Simulation summary

Crystal  Symmetry  observed  Method  Result
NH4CaBr3  P21  -  HSE06 hybrid DFT  calculated direct band gap 5.66 eV; calculated energy gap including spin-orbit interaction 5.52 eV; calculated direct band gap with SOC 5.52 eV
roquesite (copper indium disulfide)  -  band gap 1.53 eV (chalcopyrite, single crystal, 300 K, spectroscopic ellipsometry), band gap 1.55 eV (chalcopyrite, single crystal, 4.2 K, photoluminescence)  HSE06 hybrid DFT  calculated direct band gap 1.20 eV; calculated energy gap including spin-orbit interaction 1.17 eV
Li2Sn(OH)6·2H2O  P21/c  -  HSE06 hybrid DFT  calculated direct band gap 6.11 eV; calculated energy gap including spin-orbit interaction 6.09 eV; calculated direct band gap with SOC 6.11 eV
KAg2InCl6  R3  -  HSE06 hybrid DFT  calculated direct band gap 3.23 eV; calculated energy gap including spin-orbit interaction 3.20 eV
Ba<sub>2</sub>LuO<sub>6</sub>Tc  Fm-3m  -  HSE06 hybrid DFT  calculated direct band gap 1.44 eV
lead borophosphate (PbBPO<sub>5</sub>)  P3<sub>1</sub>21  -  HSE06 hybrid DFT  calculated direct band gap 6.16 eV; calculated energy gap including spin-orbit interaction 5.47 eV; calculated direct band gap with SOC 5.55 eV
MnO<sub>8</sub>Sr<sub>4</sub>Ta  Cmmm  -  HSE06 hybrid DFT  calculated direct band gap 2.94 eV; calculated energy gap including spin-orbit interaction 2.53 eV
PdTeO4  Pbcn  -  HSE06 hybrid DFT  calculated direct band gap 1.24 eV